Computed values

Within r2SCAN meta-GGA, β-disilver telluride [P21/c] ((010)-plane biaxial strain: -3%) is found to have a volume of 22.5 Å³ per atom. In the lab, unstrained Ag2Te (P21/c) shows a volume of 22.56 Å³/atom (297 K, diffraction).
Pb2HfSnO6 [Pmm2] was studied in DFT (PBEsol) (remark: doubtful), where its mean distance from the Hf site to its 6 nearest neighbours equals 2.065 Å.
Within DFT (PBEsol), alpha-anhydrous magnesium sulfate (uniaxial strain ∥ [010]: +2.4%) is found to have a lattice constant a of 5.148 Å, a lattice constant b of 8.099 Å, a lattice constant c of 6.456 Å, a density of 2.970 g/cm³, a mean distance to the nearest neighbour of 1.571 Å and a shortest distance from O to its first shell of neighbours of 1.461 Å. In experiments on MgSO4 (Cmcm), a = 5.175, b = 7.876, c = 6.495 Å (300 K, neutron powder diffraction, on the paper's own axes). In experiments on unstrained MgSO4 (orthorhombic, Cmcm), the density is 2.96 g/cm³.
Within HSE03, In3GaN4 [Pc] is found to have a calculated band gap of 0.89 eV.
Within r2SCAN meta-GGA, CdNi3Sn4O12 [Im-3] is found to have a largest spin moment on one atom of 1.680 μB.
Laves phase CsBi2 [Fd-3m] was studied in DFT (PBEsol) (remark: doubtful: the k-mesh, or the interpolation on it, may be too coarse), where its density of states within about 0.2 eV of the Fermi level equals 0.731 states/eV per atom.
YFeO3 [P63/mmc] (+4.5% biaxial strain in the (0001) plane, other dimensions held) was studied in MACE-MPA-0 (machine-learned potential) (remark: not the ground state), where its energy relative to the unstrained cell equals 50.85 meV/atom and its mean in-plane stress, positive in tension equals 12.59 GPa.
chalcopyrite magnesium silicon nitride ((001)-plane biaxial strain: +1.5%) was studied in DFT (PBE), where its lowest optical phonon at the zone centre (negative if imaginary) equals 273.8 cm⁻¹ and its mean electronic relative permittivity equals 4.481.
Within PET-MAD-S 1.6+D3(BJ) (machine-learned potential), WMoO4 [P-6m2] (uniaxial strain ∥ [1-100]: -1%) is found to have an energy relative to the unstrained cell of 1.468 meV/atom and a uniaxial stress, positive in tension of -4.397 GPa.
Y2O3 (yttrium(III) oxide) [R-3c] ((0001)-plane biaxial strain: +0.75%) was studied in DFT (PBEsol), where its energy relative to the unstrained cell equals 1.560 meV/atom and its mean in-plane stress, positive in tension equals 2.328 GPa.
Within r2SCAN meta-GGA, BiSb (bismuth antimonide) [R3m] is found to have a volume of 34.1 Å³ per atom.
ZrFeH2 [Cmcm] was studied in r2SCAN meta-GGA, where its density of states within about 0.4 eV of the Fermi level equals 0.341 states/eV per atom and its largest spin moment on one atom equals 2.133 μB.